monoclinic GaMgAgSe$_{3}$ (Cc) | r²SCAN | mass per unit volume: 4.79 g/cm3 | ΔE vs. competing phases: 20 meV/atom | E$_{coh}$: 3.33 eV/atom
tetragonal ordered RaZr$_{0.25}$Ti$_{0.75}$O$_{3}$ (I4mm) | r2SCAN with the gap of HSE06, with independent particles | maximum principal long-wavelength index of refraction: 2.18 | single-oscillator energy E$_{0}$: 7.9 eV
beta-MgMoO4 (C2/m) | r2SCAN0 | ε(0): 6.9; vs observed: static permittivity = 7.07 (ceramic, microwave frequency)
hexagonal La2O3 (P-3m1) | r2SCANh | total magnetic moment per atom: 0.00 μ_B/atom
monoclinic CdMg$_{2}$Se$_{3}$ (Cc) | r2SCANh | total magnetic moment per atom: 0.00 μ_B/atom
AlHf4N3 (P63/mmc), (10-11) surface | GGA-PBEsol | E$_{surf}$: 2.21 J/m²
orthorhombic Cu$_{2}$SiS$_{3}$ (Cmc2$_{1}$) | DD-r2SCANH with spin-orbit coupling | computed band-gap energy: 2.39 eV; vs observed: Cu2SiS3 (Cc): band gap = 2.56 eV (powder)
triclinic Bi$_{4}$O$_{7}$(1$\bar{1}$0) surface (P$\bar{1}$) | r²SCAN | E$_{surf}$: 0.58 J/m²
cubic IrSbTe (P2$_{1}$3) | r2SCAN+D4 | heat of formation: -0.49 eV/atom
trigonal CoBaO$_{2}$ (P3$_{1}$21) | HSE | computed E$_{g}$^dir: 2.61 eV
monoclinic P$_{2}$TeSe$_{2}$(20$\bar{1}$) surface (C2/m) | r2SCAN+rVV10 | E$_{surf}$: 0.28 J/m²
orthorhombic ordered LiMg$_{0.25}$Hg$_{0.75}$(112) surface (Immm) | r²SCAN | E$_{surf}$: 0.68 J/m²